Simulation summary

crystal & space group & case & experimental value & functional & remark & result \\
\hline
titanium nitride (TiN) & - & ε_biax = +1.6% in the (111) plane & unstrained TiN (Fm-3m): volume = 9.51 Å³/atom (diffraction) & GGA-PBE & - & cell volume per atom 9.8 Å3/atom \\
rhombohedral Li-Zn compound Li₂Zn & No. 160 & - & - & PET-OMAD-S (machine-learned potential) & - & cell volume per atom 15.7 Å3/atom \\
tungsten telluride (WTe₂) & - & two-dimensional crystal & - & SCAN & without LO-TO splitting & maximum zone-center phonon frequency (no LO-TO splitting) 257 cm⁻¹ \\
fluorite-type CoSi₂ & No. 225 & under biaxial strain of -4.5% in the (001) plane, other dimensions fixed & - & PET-OMat-S (machine-learned potential) & - & strain energy 75.64 meV/atom; average in-plane stress (tensile positive) -21.84 GPa \\
TiInO3 & R3c & - & - & SevenNet-l3i5 (machine-learned potential) & - & single-crystal elastic constant C44 39.94 GPa \\
rhombohedral Ir-Cu-Al compound IrCu₆Al & No. 166 & ε_biax = -2% in the (0001) plane & - & GGA-PBE & - & N(E) within ~0.2 eV of EF 0.502 states/eV per atom \\
cubic Mg-Sc-Co compound Mg₁₆Sc₆Co₇ & No. 225 & - & - & GGA-PBE & - & unit-cell edge length a 12.87 Å \\
Ga2S2Te & I4/mmm & on the lattice of In2S2Te & - & rSCAN & - & computed band gap 0.00 eV \\
HgZn3S4 & P3m1 & +1.5% biaxial strain in the (0001) plane & - & GGA-PBE & - & electron band mass 0.12 m_0 \\
trigonal hafnium zirconium titanium nitride (HfZr₂Ti₃N₆) & No. 156 & - & - & SevenNet-0 (machine-learned potential) & - & enthalpy of formation -1.73 eV atom⁻¹ \\
Al2NP & R3m & +1.6% uniaxial strain along [1-100] & - & BLYP & - & strain energy 1.753 meV/atom; uniaxial stress σ (positive in tension) 2.206 GPa \\
tetragonal europium palladium carbide (EuPd₄C₄) & No. 137 & - & - & PBE+U & - & unit-cell edge length a 5.425 Å; c-axis lattice parameter 7.904 Å \\
rock salt HfN & - & - & - & PW91 & - & D(EF) 0.310 states/eV per atom; ⟨vF⟩ 10.83 10⁵ m/s \\
trigonal gallium aluminum nitride (Ga₃AlN₄) & No. 156 & -0.75% axial strain in the [0001] direction & - & PET-OMAD-S+D3(BJ) (machine-learned potential) & - & cell volume per atom 10.9 Å3/atom \\
monoclinic Pt-Ni compound PtNi₂ & No. 11 & NM calculation & - & WC & - & N(E) within ~0.2 eV of EF 2.559 states/eV per atom \\
Au2BiGaO4 & P-3m1 & - & - & GGA-PBEsol & - & cell volume per atom 14.4 Å3/atom \\
B33 ZrNi & No. 63 & ε_biax = -2.4% in the (001) plane & - & PET-OMAD-S (machine-learned potential) & - & strain energy 7.808 meV/atom; average in-plane stress (tensile positive) -3.274 GPa \\
InNO4 & P3221 & -1% uniaxial strain along [11-20] & - & GGA-PBE & - & strain energy 0.500 meV/atom; uniaxial stress σ (positive in tension) -1.204 GPa \\
CdZnAl4O8 & Cm & +1.12% shear strain between [010] and [100] & - & SevenNet-0 (machine-learned potential) & - & strain energy 0.122 meV/atom; τ 0.340 GPa \\
Pd2GeSi & P4/mmm & at 8 GPa & - & GGA-PBE & - & computed band gap 0.00 eV \\
monoclinic hafnium zirconium oxide (HfZrO₄) & No. 14 & - & - & DFT-LDA & - & shortest Hf nearest-neighbour distance 2.060 Å; longest Hf bond length in the first coordination shell 2.068 Å \\
rhombohedral bismuth indium gallium oxide (BiIn₂GaO₆) & No. 146 & - & - & DFT-LDA & - & computed lowest direct band-gap energy E_dir 2.409 eV \\
MgSnN2 & P3m1 & +0.8% biaxial strain in the (11-20) plane & - & GGA-PBE & - & strain along the (112̄0) plane normal -0.547 % \\
monoclinic Ge₂STe & No. 6 & under biaxial strain of +1.6% in the (100) plane, other dimensions fixed & - & HSE & - & computed band gap 0.59 eV \\
tetragonal cesium palladium iodide (Cs₂PdI₆) & No. 139 & - & - & MACE-MPA-0 (machine-learned potential) & - & cell volume per atom 45.0 Å3/atom \\
monoclinic In₄N₃Cl₃ & No. 8 & ε_biax = +1% in the (001) plane & - & GGA-PBEsol & doubtful: the gap is so narrow that the bands may be crossed or inverted & computed lowest direct band-gap energy E_dir 0.479 eV \\
orthorhombic Cu-Ta compound CuTa & No. 63 & - & - & GGA-PBE & - & N(E) within ~0.2 eV of EF 0.705 states/eV per atom \\
cubic Nb-Mo compound NbMo₃ & No. 221 & - & - & GGA-PBE & without LO-TO splitting & maximum zone-center phonon frequency (no LO-TO splitting) 241 cm⁻¹ \\
Cr3In2 & R-3m & - & - & GGA-PBE & - & enthalpy of formation 0.35 eV atom⁻¹ \\
monoclinic In₂Ga₂SbAs₃ & No. 6 & - & - & GGA-PBEsol & - & ⟨d⟩ from the Sb site to its 4 NNs 2.700 Å \\
orthorhombic In₆GaPAs₆ & No. 44 & +1.2% shear, axes [010] and [001] & - & SevenNet-0+D3(BJ) (machine-learned potential) & - & strain energy 0.275 meV/atom; τ 0.270 GPa \\
cubic perovskite LaAlO₃ & - & +3% axial strain in the [001] direction & unstrained LaAlO3 (perovskite, R-3c): density = 6.532 g/cm³ (from unit-cell volume) & GGA-PBE & - & density 6.329 g/cm3; nearest-neighbor distance averaged over all atoms 2.062 Å; shortest Al nearest-neighbour distance 1.891 Å; longest Al bond length in the first coordination shell 1.962 Å; mean strain normal to the load axis -0.771 % \\